We ran PBE on ZrSnGe2 in P3m1 and found that its crystallographic density Dx is 6.055 g/cm3, its mean NN distance is 2.801 Å, its a-axis length is 4.371 Å, its c is 5.888 Å and its average Zr-site bond length (4 nearest neighbors) is 2.785 Å.

When K2PdC2 in P-3m1 is calculated with PBEsol, the minimum optical phonon frequency ω_min at the Γ point (imaginary modes negative) is 54.38 1/cm, the relative permittivity εr (electronic contribution, averaged over directions) is 5.603 and the long-wavelength index of refraction (isotropic average) is 2.367.

When Ge2N2O in Cmc2_1 (under biaxial strain of -3.6% in the (100) plane) is calculated with PBEsol, the maximum first-shell O–neighbour separation r_max is 1.781 Å and the strain along the (100) plane normal is 1.504 %.

We ran PBE+D3(BJ) on InBiS2Te in Imm2 and found that its calculated direct band gap is 1.425 eV.

When blue gold (In2Au) is calculated with revPBE+D3(BJ), the electronic DOS in a window of about ±0.2 eV centered on the Fermi energy is 0.350 states/eV per atom and the mean Fermi velocity ⟨vF⟩ is 11.37 10⁵ m/s.

When alpha-LiAlO2 in R-3m (+2.4% biaxial strain in the (0001) plane) is calculated with PBEsol, the calculated energy gap is 5.7 eV.

We ran LDA on HfNiSi2 in Pmn21 (+1.5% biaxial strain in the (001) plane) and found that its electronic DOS in a window of about ±0.2 eV centered on the Fermi energy is 0.296 states/eV per atom.

We ran PW91 on D022 VNi3 in I4/mmm and found that its electronic DOS in a window of about ±0.2 eV centered on the Fermi energy is 0.705 states/eV per atom and its mean Fermi velocity ⟨vF⟩ is 2.620 10⁵ m/s.

We ran r2SCAN on Hg2Cd2S3Se in P3m1 (on the lattice of Hg2Zn2S3Se) and found that its calculated energy gap is 0.6 eV.

When AuAlO2 in P4/mmm is calculated with r2SCAN+D4, the mean Fermi velocity ⟨vF⟩ is 2.232 10⁵ m/s.

We ran r2SCAN on In2Ca2O5 in Ima2 and found that its calculated energy gap is 1.5 eV.

When Al2GaInP4 in R3m (-3% equibiaxial strain in (0001), other strain components zero) is calculated with GFN1-xTB (tight binding) (remark: without LO-TO splitting), the highest Γ-point phonon frequency is 438 1/cm.

We ran LDA on Sn3CuO4 in P4mm (-0.8% biaxial strain in the (100) plane) (remark: doubtful: the run may have ended in a false, metastable or unconverged electronic or spin state) and found that its electronic DOS in a window of about ±0.2 eV centered on the Fermi energy is 0.343 states/eV per atom, its near-EF spin polarization is 4.33 % and its maximum local spin moment is 0.188 μB.

When 2H-GaAs (under biaxial strain of -2% in the (10-10) plane) is calculated with Tersoff (force field), the minimum optical phonon frequency ω_min at the Γ point (imaginary modes negative) is 97.66 1/cm.

When VSc3KP4 in P-43m (under biaxial strain of -2.4% in the (001) plane) is calculated with LDA, the crystallographic density Dx is 2.547 g/cm3, the mean NN distance is 2.454 Å, the minimum first-shell coordination distance d_min of Sc is 2.545 Å, the maximum first-shell Sc–neighbour separation r_max is 2.549 Å and the strain along the (001) plane normal is 2.880 %.

We ran r2SCAN+D3(BJ)-ATM+SOC on W2ThLaB8 in Amm2 (under biaxial strain of -1.5% in the (001) plane) and found that its average volume per atom is 11 Å³/atom.

We ran PBE on HgCd2MgTe4 in Amm2 and found that its B0 is 35 GPa.

We ran PET-OMat-S+D3(BJ) (machine-learned potential) on orthorhombic ZnGeN2 in Pna21 and found that its formation energy is -0.3 eV atom⁻¹.

We ran PBEsol on a sheet of ZrAsBr and found that its minimum optical phonon frequency ω_min at the Γ point (imaginary modes negative) is 90.48 1/cm.

When Zn2SrGe2 in I4/mmm (at 0.5 GPa) is calculated with PBE, the average volume per atom is 21 Å³/atom.

We ran MACE-MPA-0+D3(BJ) (machine-learned potential) on IrCoSi2 in P21 (+1.2% biaxial strain in the (001) plane) and found that its average volume per atom is 12 Å³/atom.

We ran PBEsol on TiZrN2 in P2/m and found that its average volume per atom is 11 Å³/atom.

We ran PBE+D3 on Cd4GeSiO8 in I-4 and found that its calculated direct band gap is 1.371 eV.

When a two-dimensional crystal of TiBr3 (with the lattice vectors of TiCl3) is calculated with r2SCAN, the mean NN distance is 2.559 Å, the thickness d from the bottommost to the topmost atom is 3.059 Å and the average Br-site bond length (2 nearest neighbors) is 2.559 Å.

When Zn3InAlO6 in R3m is calculated with PBEsol, the a-axis length is 3.299 Å, the c is 41.71 Å, the crystallographic density Dx is 5.500 g/cm3 and the mean NN distance is 1.976 Å.

We ran PBEsol on GaInN2 in P-4m2 and found that its C33 is 221.2 GPa, its C44 is 104.5 GPa, its Poisson's ratio νH in the Hill approximation is 0.301, its hardness (Vickers, empirical estimate) is 11.07 GPa, its longitudinal wave speed cL in a polycrystal is 6.226 km/s and its polycrystalline shear wave velocity is 3.322 km/s.

Experiment gives unstrained NbNaO3 (Pbcm) a band gap of 3.4 eV (photoconductivity). We ran PBE+D3(BJ)-ATM+SOC on NbNaO3 in R3m (under biaxial strain of +0.75% in the (0001) plane) and found that its calculated energy gap is 2.4 eV.

Measurements on HgCu2GeS4 (high-temperature orthorhombic, Pmn21) find a band gap of 1.6 eV. When stannite HgCu2GeS4 in I-42m is calculated with PBE (remark: doubtful: the gap is so narrow that the bands may be crossed or inverted), the calculated energy gap is 0.1 eV.

We ran LDA on 15R-SiC in R3m and found that its electronic DOS in a window of about ±0.2 eV centered on the Fermi energy is 0.126 states/eV per atom.

We ran PBEsol on NiCuSeTe in R3m and found that its a-axis length is 3.650 Å, its c is 17.76 Å, its crystallographic density Dx is 7.994 g/cm3, its mean NN distance is 2.511 Å, its minimum first-shell coordination distance d_min of Se is 2.462 Å and its maximum first-shell Se–neighbour separation r_max is 2.540 Å.

We ran GW (G₀W₀@PBE) on wurtzite MgS and found that its calculated direct band gap is 5.123 eV.

Experiment gives unstrained ScSb (Fm-3m) a volume of 25.14 Å³/atom (diffraction). When B1 ScSb (+1% uniaxial deformation along [001]) is calculated with LDA, the average volume per atom is 24 Å³/atom.